r²SCAN gives UAu2In (space group Fm-3m) a calculated band gap E_g of 0.00 eV. Measurements on it find a band gap of 0 eV (MnCu2Al type, a metal, no gap).
r2SCAN+rVV10 gives the (110) surface of tetragonal La2ThBi3 (space group No. 139) a work function φ of 3.34 eV.
GGA-PBE predicts that Cu(0.15% Nb) with Σ5(310) grain boundaries and 90 nm grain size has a host-metal activation energy in the covered boundary of 1.41 eV and an E_seg of -1.40 eV.
r²SCAN predicts that tetragonal NpNBr (space group No. 129) has a calculated band gap E_g of 0.00 eV.
a learned potential, on a structure that the potential relaxed and DFT didn't predicts that hexagonal Rh2Sn2Sb (space group No. 194) has a V_MLIP (MLIP-relaxed geometry, not DFT-relaxed) of 19.90 A^3/atom, a formation energy from a machine-learning potential on its own relaxed structure without DFT relaxation of -0.464 eV per atom and a MLP-predicted formation energy with respect to competing phases for a structure relaxed by the MLP only, without DFT of 74 meV per atom.
r2SCAN+rVV10 predicts that tetragonal thorium nitride bromide (space group No. 129) has a volume of 21.2 A^3/atom.
GGA-PBE predicts that cubic diplatinum silicide (space group No. 225) has a ρ of 14.69 g/cm³, a ΔE vs. competing phases of 14 meV per atom, a crystal binding energy relative to isolated atoms of 5.91 eV per atom and a density of states at the Fermi energy of 0.71 per eV per atom. In the lab, Pt2Si (α, ZrH2 type, I4/mmm) shows a density of 15.196 g/cm³ (at 34 at.% Si, X-ray density).
r²SCAN gives the (001) surface of tetragonal LaMgSi (space group No. 139) an E_surf of 0.60 J/m2.
r²SCAN gives hexagonal BaAcAl4 (space group No. 191) an enthalpy of formation of -0.37 eV per atom.
HSE06+D3 gives orthorhombic BiCdSe2Br (space group No. 62) a magnetic moment per atom of 0.00 μB/atom.
PBE spin-spin tensor predicts that 3C-SiC:NV⁻ with back Sn+Sn+Sn at an applied strain of (−0.3, −0.3, −2)% has a zero-field splitting parameter D of 1507 MHz.
r2SCAN+rVV10 predicts that tetragonal yttrium oxytelluride (space group No. 139) has a ρ of 5.91 g/cm³ and a crystal binding energy relative to isolated atoms of 6.68 eV per atom.
r2SCAN+rVV10 predicts that hexagonal K2PtPb (space group No. 194) has a calculated band gap E_g of 0.00 eV.
r²SCAN predicts that orthorhombic nickel monogermanide has a volume of 13.3 A^3/atom. In experiments on it, the volume is 13.40 Å³/atom (diffraction).
HSE06 gives 3C-gallium monophosphide a calculated lowest direct bandgap of 2.80 eV. In the lab, it shows a smallest direct gap of 2.77 eV (E0 transition).
r²SCAN predicts that rhombohedral lanthanum oxide fluoride has a volume of 15.9 A^3/atom. Experiment gives it a volume of 15.96 Å³/atom (diffraction).